First-principles data

DFT (r2SCAN) run on CaO13U4 in P-1, triclinic, non-spin-polarized finished: theoretical density = 7.50 g/cc, cohesive energy = 6.63 eV atom⁻¹
hybrid DFT (HSE06) run on F6LiSb in R-3, rhombohedral finished: calculated electronic band gap = 7.8 eV
DFT (r2SCAN) run on ThMgAl in I4/mmm finished: theoretical density = 6.20 g/cc, energy relative to the most stable decomposition products = 27 meV atom⁻¹, cohesive energy = 3.97 eV atom⁻¹, DOS at the Fermi level = 0.54 per eV per atom
r2SCAN+rVV10 run on B3O6Sb in C2, monoclinic finished: theoretical density = 3.89 g/cc, energy relative to the most stable decomposition products = -23 meV atom⁻¹, cohesive energy = 6.20 eV atom⁻¹
hybrid DFT (HSE06) run on Li3NaO8S2 in C2, monoclinic finished: net magnetization = 0.0 Bohr magnetons per atom
DFT (r2SCAN) run on C2Ge2Mn3Th2 in I4/mmm, tetragonal finished: largest atomic magnetic moment = 3.68 μB, saturation magnetic polarisation Js = 0.00 T, magnitude of the spin polarization at the Fermi level = 0.0 %, ferromagnetic stabilization energy relative to the lowest competing magnetic order = -200 meV per magnetic atom
DFT (r2SCAN) run on calcite-type CO3Zn finished: volume = 9 Å³ per atom; vs expt.: volume = 9.39 Å³/atom (diffraction)
r2SCAN+rVV10 run on Bi2Ge7Te10 in R-3m, rhombohedral finished: theoretical density = 6.78 g/cc, energy relative to the most stable decomposition products = 44 meV atom⁻¹, cohesive energy = 3.17 eV atom⁻¹
r2SCAN+rVV10 run on InTe in Fm-3m, cubic finished: net magnetization = 0.0 Bohr magnetons per atom
DFT-PBE run on Ag2Te in P212121, orthorhombic finished: theoretical density = 8.00 g/cc, energy relative to the most stable decomposition products = 2 meV atom⁻¹, cohesive energy = 2.55 eV atom⁻¹, DOS at the Fermi level = 0.005 per eV per atom; vs expt.: Ag2Te (P21/c): cohesive energy = 2.82 eV per atom (heats of formation); Ag2Te (hessite, monoclinic, P21/c): density = 8.4 g/cm³ (specific gravity of mineral)
DFT (r2SCAN) run on CdO4S in I-42m, tetragonal finished: modulus of rigidity = 33 GPa, Young's modulus (Y) = 88 GPa
HSEsol run on Li2ZnSnSe4 in Pc finished: calculated smallest direct band-gap energy Eg,dir = 2.59 eV, theoretical density = 4.40 g/cc, energy relative to the most stable decomposition products = -16 meV atom⁻¹; vs expt.: band gap = 1.87 eV (monoclinic), density = 4.362 g/cm³ (monoclinic, calculated from X-ray cell)
DFT (r2SCAN) run on Mn6PdAu2 in Fmmm finished: theoretical density = 9.97 g/cc, energy relative to the most stable decomposition products = 8 meV atom⁻¹, cohesive energy = 3.71 eV atom⁻¹, DOS at the Fermi level = 0.49 per eV per atom
r2SCAN+rVV10 run on LaNa2S4Y in R-3m, rhombohedral finished: volume = 24 Å³ per atom
DFT (r2SCAN) run on FSbSrTc in P4/nmm, tetragonal finished: formation energy = -1.8 eV atom⁻¹
r2SCAN+rVV10 run on BaGaRh2 in P63/mmc, hexagonal finished: formation energy = -0.5 eV atom⁻¹
r2SCAN+U run on Al2Cl8CrI2 in C2/m, monoclinic finished: formation energy = -1.4 eV atom⁻¹
hybrid DFT (HSE06) run on I2Zn in I-42d, tetragonal finished: calculated electronic band gap = 4.0 eV; vs expt.: I2Zn (I41/acd): band gap = 4.75 eV
B3LYP run on CsF3 in Pnnm, orthorhombic finished: formation energy = -1.5 eV atom⁻¹
DFT-PBE run on MnAlSi in Amm2 finished: net magnetization = 0.0 Bohr magnetons per atom
DFT (r2SCAN) run on Be2Re3Si4 in C2, monoclinic finished: formation energy = -0.4 eV atom⁻¹
DFT-PBE run on LaSn in Cmcm, orthorhombic finished: theoretical density = 6.63 g/cc, energy relative to the most stable decomposition products = -30 meV atom⁻¹, cohesive energy = 4.51 eV atom⁻¹, DOS at the Fermi level = 0.76 per eV per atom
r2SCAN+U run on Cs2F6KNi in I4/mmm, tetragonal finished: formation energy = -2.7 eV atom⁻¹
hybrid DFT (HSE06) run on Bi2BrI in C2/m, monoclinic finished: calculated smallest direct band-gap energy Eg,dir = 0.97 eV; vs expt.: BiBr0.5I0.5 (alloy, C2/m): band gap = 0.1 eV (77 K, laser ARPES on cleaved)